First-principles data

compound & symmetry & case & experimental value & theory & formation energy [eV per atom] \\
\hline
Cu6P2Se5S3 & Pm & - & - & r2SCAN meta-GGA & -0.27 \\
LaAcCoAlO6 & P2_1/m, No. 11 & treated as non-magnetic & - & r2SCAN meta-GGA & -3.07 \\
TiPt12In3 & P4/mmm, No. 123 & - & - & r2SCAN meta-GGA & -0.58 \\
ZnGa2GeAsP3 & Cm & - & - & r2SCAN meta-GGA & -0.39 \\
Hf2Bi & P4/nmm & - & - & r2SCAN meta-GGA & -0.12 \\
BaSi4O9 & C2/m & - & - & PBE0 & -2.99 \\
LuY3Cu4Mg12S20 & Pmm2, No. 25 & - & - & r2SCAN meta-GGA & -1.60 \\
Gd6Al9SiO23N & C2, No. 5 & - & - & r2SCAN meta-GGA & -3.41 \\
PbMn2O5 & P-1, No. 2 & - & - & r2SCAN+U+rVV10 & -1.76 \\
tetragonal TiIr & - & - & - & DFT (PBEsol) & -0.84 \\
RePt & P-6m2, No. 187 & - & - & r2SCAN meta-GGA & -0.01 \\
Mg2MnN2 & Ibam, No. 72 & - & - & r2SCAN+rVV10 & -0.69 \\
KSr5Mn6O18 & Cmcm, No. 63 & - & - & r2SCAN meta-GGA & -2.46 \\
ZrNiPd2 & P6_3/mmc, No. 194 & - & - & r2SCAN meta-GGA & -0.67 \\
La3CoSi5 & R32, No. 155 & - & - & revTPSS & -0.80 \\
Cs2Cu2SnSe2S2 & C2/m, No. 12 & - & - & r2SCAN+rVV10 & -0.82 \\
Hf4Ge2Si4SbTe & Amm2 & - & - & DFT (PBEsol) & -0.64 \\
BiPtTe & P2_13, No. 198 & - & - & r2SCAN meta-GGA & -0.36 \\
Li3TaO4 & Pmn21 & - & - & PBE0 & -2.57 \\
BaGd2NiO5 & Immm, No. 71 & - & - & r2SCAN meta-GGA & -2.99 \\
GeOsSe & Pca2_1, No. 29 & - & - & r2SCAN+rVV10 & 0.13 \\
Ni2TiSn & Fm-3m & - & formation enthalpy -187 kJ/mol, or -0.485 eV/atom (298 K, direct reaction calorimetry) & r2SCAN meta-GGA & -0.43 \\
Ba2PtH2 & Pnma, No. 62 & treated as non-magnetic & - & r2SCAN meta-GGA & -0.64 \\
Nd8BiO4(AsO4)7 & P1, No. 1 & - & - & HSE06 hybrid DFT & -2.35 \\
cubic SrMnO3 & - & - & - & HSE06 hybrid DFT & -2.26 \\
RbY2Au4 & I4/mmm, No. 139 & - & - & r2SCAN meta-GGA & -0.71 \\
Sc4SnO & C2/c, No. 15 & - & - & r2SCAN meta-GGA & -1.30 \\
CaSnO3 & R-3, No. 148 & - & - & B3LYP & -2.38 \\
Cd2TeS & Pmc21 & - & - & r2SCAN meta-GGA & -0.65 \\
Cs2HfO3 & P6_3/mcm, No. 193 & - & - & HSE06 hybrid DFT & -2.29 \\
CuSbAs2 & I-42d, No. 122 & - & - & HSE06+D3 & 0.12 \\
MoO3 & Pmc21 & - & MoO3 (orthorhombic, Pnma): formation enthalpy -745 kJ/mol (298 K) & r2SCAN meta-GGA & -2.06 \\